Task: estimate the r²SCAN result for As1 In4 Sb3 (Amm2, #38).
Answer: average volume per atom 34 Å^3/atom

Q: What does GGA-PBEsol give for Mg1 S4 Zn3 (P-43m, #215)?
A: The average volume per atom is 20 Å^3/atom.

Task: estimate the r²SCAN result for Ba1 Mg1 Si1 (P4/nmm, #129).
Answer: average volume per atom 28 Å^3/atom
Measurements on it find a volume of 27.88 Å³/atom (diffraction).

Q: What does GGA-PBEsol give for O2-type LiCoO2?
A: The average volume per atom is 8 Å^3/atom.
Experimentally, LiCoO2 (R-3m) has a volume of 8.04 Å³/atom (298 K, diffraction).

Task: estimate the MACE-MPA-0+D3(BJ) (machine-learned potential) result for Ge1 N4 O2 Si1 Ti2 (P1, #1).
Answer: average volume per atom 15 Å^3/atom

Task: estimate the PET-OMAD-S (machine-learned potential) result for InAl3PAs3 (Pm).
Answer: average volume per atom 23 Å^3/atom

Q: What does GGA-PBEsol give for Mg2Zn5CdO8 (Pm)?
A: The average volume per atom is 12 Å^3/atom.

Task: estimate the MACE-MPA-0+D3(BJ) (machine-learned potential) result for Bi4Sb4S6Te5Se (Pm).
Answer: average volume per atom 28 Å^3/atom

Task: estimate the SevenNet-0 (machine-learned potential) result for CoNi2Si6 (Immm).
Answer: average volume per atom 13 Å^3/atom

Task: estimate the PET-MAD-S 1.6 (machine-learned potential) result for Al1 In2 Sb3 (P3m1, #156).
Answer: average volume per atom 33 Å^3/atom

Q: What does GGA-PBEsol give for Fe2As (P4/nmm)?
A: The average volume per atom is 12 Å^3/atom.
As measured, it has a volume of 13.10 Å³/atom (diffraction).

Task: estimate the GGA-PBEsol result for Ba1 Si1 (Cmcm, #63).
Answer: average volume per atom 30 Å^3/atom
When it is measured, the volume is 30.97 Å³/atom (diffraction).

Q: What does PET-MAD-S 1.6 (machine-learned potential) give for Al1 Cu1 (R-3m, #166)?
A: The average volume per atom is 13 Å^3/atom.
Experiment gives Al1 Cu1 (C2/m) a volume of 14.03 Å³/atom (diffraction).

Task: estimate the r²SCAN result for Ge4 Si4 Ta1 W3 (Cm, #8).
Answer: average volume per atom 14 Å^3/atom

Q: What does GGA-PBEsol give for Bi1 P1 Sb2 Sr2 (Imma, #74)?
A: The average volume per atom is 32 Å^3/atom.

Q: What does r²SCAN give for Cl6 K1 Rb1 W1 (F-43m, #216)?
A: The average volume per atom is 27 Å^3/atom.

Q: What does GGA-PBE give for Al1 O14 Sc2 Si4 Y1 (C2, #5)?
A: The average volume per atom is 12 Å^3/atom.

Q: What does PET-MAD-S 1.6 (machine-learned potential) give for K4 Nb3 S12 Ta1 (R3m, #160)?
A: The average volume per atom is 24 Å^3/atom.

Q: What does GFN1-xTB (tight binding) give for B4N2AsP (Pm)?
A: The average volume per atom is 9 Å^3/atom.

Q: What does GGA-PBE give for Ge3 Pd2 Pt2 Si1 (I4mm, #107)?
A: The average volume per atom is 16 Å^3/atom.

Task: estimate the MACE-MPA-0 (machine-learned potential) result for P1 Sb1 Sr1 (P4/nmm, #129).
Answer: average volume per atom 30 Å^3/atom

Task: estimate the GGA-PBE result for antifluorite Na2Se.
Answer: average volume per atom 27 Å^3/atom
Experiment gives it a volume of 26.31 Å³/atom (diffraction).

Q: What does r²SCAN give for Hf1 Mo1 N2 Ti2 (C2, #5)?
A: The average volume per atom is 13 Å^3/atom.

Q: What does r²SCAN give for Ag3 Pd1 (I4/mmm, #139)?
A: The average volume per atom is 17 Å^3/atom.